Crystal, Symmetry, System, lab value, Method, Remark, Result
As3 Ga7 P4, No. 8, "substitutional Mg on the Ga site (site 7 of 7), 1 of 14 replaced", -, DFT-r2SCAN, -, calculated widest gap near the Fermi level 1.434 eV; calculated gap between filled and empty levels 0.000 eV
SnHg3Se4, I-42m, "Al substituting for Sn, 1 in 4", -, DFT-HSE06, -, calculated widest gap near the Fermi level 0.450 eV; calculated gap between filled and empty levels 0.000 eV
Au1 Cl3 Fr4, No. 65, "neutral missing Fr atom (next to 1 Au and 5 Cl), 32-atom supercell", -, DFT-PBEsol, "doubtful: the moment doesn't fit the electron count, so bands are partly filled on this k-mesh", calculated widest gap near the Fermi level 3.206 eV; calculated gap between filled and empty levels 0.000 eV
wolframite-type ScTaO4, P2/c, "Se substituting for Sc, 1 in 4", -, DFT-HSE06, doubtful, calculated widest gap near the Fermi level 1.923 eV
Cd8 S5 Te3, No. 8, "substitutional N on the S site (site 5 of 5), 1 of 10 replaced", -, DFT-HSE06, -, calculated widest gap near the Fermi level 0.765 eV; calculated gap between filled and empty levels 0.000 eV
Cu2 O4 Si1 Zn1, No. 12, -, -, PBEsol0, -, calculated widest gap near the Fermi level 3.350 eV; calculated gap between filled and empty levels 3.350 eV
As7 Br1 Cu1 P1 S7, No. 14, "substitutional Se on the Br site, 1 of 4 replaced", -, r2SCAN+D4, -, calculated widest gap near the Fermi level 1.510 eV; calculated gap between filled and empty levels 0.252 eV
O4 Sn2 Ti1, No. 135, "substitutional Te on the Sn site, 1 of 8 replaced", "undoped O4 Sn2 Ti1 (P42/mbc): band gap = 1.5 eV (powder, surface photovoltage spectroscopy)", DFT (LDA), doubtful, calculated widest gap near the Fermi level 0.396 eV
Ba1 Cu1 K2 N6 O12, No. 69, -, -, DFT-r2SCAN, -, calculated widest gap near the Fermi level 0.667 eV; calculated gap between filled and empty levels 0.667 eV
LiNbO3-type magnesium titanate, -, "substitutional Sr on the Ti site, 1 of 8 replaced", "undoped MgTiO3 (geikielite, R-3): band gap = 3.7 eV", SCAN0, doubtful, calculated widest gap near the Fermi level 3.158 eV
Ge1 O8 Si2 Sn1, No. 10, -, -, DFT-HSE06, -, calculated widest gap near the Fermi level 4.576 eV; calculated gap between filled and empty levels 4.576 eV
Cs2 F5 Mn1, No. 123, "substitutional Cd on the Mn site, 1 of 4 replaced", -, PBEsol+U, not the ground state, calculated widest gap near the Fermi level 1.252 eV; calculated gap between filled and empty levels 1.252 eV
Cu2CdSnTe4, I-42m, -, -, HSE12s, doubtful, calculated widest gap near the Fermi level 0.883 eV
Zn2Ga3AlO8, R-3m, "neutral O vacancy (next to 1 Al, 2 Ga and 1 Zn), 28-atom cell", -, HSE06@PBE, -, calculated widest gap near the Fermi level 2.503 eV; calculated gap between filled and empty levels 2.503 eV
Ga7 In1 Se6 Te2, No. 156, "neutral interstitial H, 48-atom supercell", -, r2SCAN+D3(BJ), -, calculated widest gap near the Fermi level 0.409 eV; calculated gap between filled and empty levels 0.000 eV
Ca3 O1 Si1, No. 221, -, "Ca3 O1 Si1 (Pnma): band gap = 0.87 eV (powder, diffuse reflectance)", revPBE0, -, calculated widest gap near the Fermi level 1.122 eV; calculated gap between filled and empty levels 1.122 eV
As2 Ge2 Te5, No. 164, "substitutional Be on the As site, 1 of 8 replaced", -, rev-vdW-DF2, -, calculated widest gap near the Fermi level 0.306 eV; calculated gap between filled and empty levels 0.000 eV
As2 Ga4 In3 P5, No. 8, "neutral P on the As site (next to 1 Ga and 3 In), 42-atom supercell", -, TPSSh, -, calculated widest gap near the Fermi level 1.174 eV; calculated gap between filled and empty levels 1.174 eV
Br3 Rb1 Tl1, No. 148, -, -, DFT-HSE06, -, calculated widest gap near the Fermi level 1.791 eV; calculated gap between filled and empty levels 1.569 eV
Ge2 Si7 Sn3, No. 6, -, -, DFT-HSE06, -, calculated widest gap near the Fermi level 0.810 eV; calculated gap between filled and empty levels 0.810 eV
Br1 I2 Na3, No. 71, "neutral missing Na atom (site 2 of 2), 30-atom supercell", -, DFT-HSE06, -, calculated widest gap near the Fermi level 4.448 eV; calculated gap between filled and empty levels 0.023 eV; largest spin moment on one atom 0.207 μB
Al2 Ga1 In3 Sb6, No. 3, -, -, TM, -, calculated widest gap near the Fermi level 0.475 eV; calculated gap between filled and empty levels 0.475 eV
Ga2 In3 N8 Y3, No. 6, -, -, DFT-HSE06, -, calculated widest gap near the Fermi level 1.751 eV; calculated gap between filled and empty levels 1.751 eV
rhombohedral antimony telluride, No. 166, "substitutional Si on the Te site (3-fold site), 4.76% Si substitution", "undoped Sb2Te3 (rhombohedral, R-3m): band gap = 0.3 eV", M08-SO, doubtful, calculated widest gap near the Fermi level 1.347 eV; calculated gap between filled and empty levels 1.347 eV
Ag5 F8 La1, No. 119, "substitutional Au on the Ag site (site 2 of 2), 1 of 10 replaced", -, vdW-DF-cx, -, calculated widest gap near the Fermi level 1.069 eV; calculated gap between filled and empty levels 1.069 eV
Ge1 O6 Ti2, No. 136, "substitutional Bi on the Ti site, 1 of 8 replaced", -, DFT-r2SCAN, -, calculated widest gap near the Fermi level 0.744 eV; calculated gap between filled and empty levels 0.000 eV
Ba1 Cu2 O4, No. 88, "substitutional Cl on the O site, 1 of 16 replaced", -, DFT-HSE06, doubtful, calculated widest gap near the Fermi level 1.326 eV
Cs1 Te1, No. 55, -, -, DFT-PBEsol, -, calculated widest gap near the Fermi level 1.028 eV; calculated gap between filled and empty levels 1.028 eV
Cu3PSSe3, Cm, "Cl substituting for Se (site 1 of 2), 1 in 12", -, DFT-HSE06, -, calculated widest gap near the Fermi level 0.858 eV; calculated gap between filled and empty levels 0.000 eV
Bi1 Mn1 O5 V1, No. 2, "substitutional Sn on the vanadium site, 1 of 4 replaced", "undoped Bi1 Mn1 O5 V1 (P-1): band gap = 1.8 eV (powder, diffuse reflectance)", DFT-HSE06, -, calculated widest gap near the Fermi level 2.534 eV; calculated gap between filled and empty levels 2.534 eV; net spin moment of the cell 1 μB; largest spin moment on one atom 4.377 μB
SrNi2As2O8, R-3, "Cl substituting for O (4-fold site), 1 in 32", -, evGW0@r2SCAN, -, calculated widest gap near the Fermi level 2.382 eV; calculated gap between filled and empty levels 2.382 eV
Ag2 Ge1 Hg1 S3 Te1, No. 8, "substitutional Bi on the Te site, 1 of 4 replaced", -, DFT-HSE06, -, calculated widest gap near the Fermi level 0.517 eV; calculated gap between filled and empty levels 0.517 eV; net spin moment of the cell 1 μB; largest spin moment on one atom 0.294 μB